Computed values

GGA-PBEsol predicts that AlNiRuTi (F$\bar{4}$3m) (remark: without LO-TO splitting) has an ω$_{max}$(Γ) of 328 cm⁻¹.
r²SCAN predicts that antifluorite magnesium silicide has a lattice thermal conductivity at 300 K, averaged over x, y and z of 12.92 W/(m K) and an isotopically pure lattice thermal conductivity κ$_{pure}$ at 300 K, averaged over x, y and z of 14.06 W/(m K). Measurements on Mg2Si (Fm-3m) find a thermal conductivity of 7.9 W/(m K) (300 K).
GGA-PBEsol gives Co$_{2}$NbB$_{4}$ (Immm) a K$_{0}$ of 309 GPa.
HSE gives Fr2AgBiBr2Cl4 (I4/mmm) a calculated E$_{g}$ of 2.52 eV.